We ran RPBE on marcasite-type iron diselenide (Pnnm) and found that its incompressibility is 109 GPa. Experiment gives it a bulk modulus of 121.6 GPa (marcasite-type orthorhombic, single crystal, 300 K, single-crystal X-ray microdiffraction in diamond anvil cell).
We ran revTPSS, Reuss's bound, as under hydrostatic pressure on kagome CsTi3Bi5 and found that its incompressibility is 17 GPa.
When δ′-LiAl3 (Pm-3m) is calculated with rVV10, the incompressibility is 64 GPa.
We ran B3LYP on eitelite Na2Mg(CO3)2 and found that its incompressibility is 67 GPa. Experimentally, Na2Mg(CO3)2 (R-3) has a bulk modulus of 68.6 GPa (single crystal, synchrotron single-crystal XRD in a diamond-anvil cell).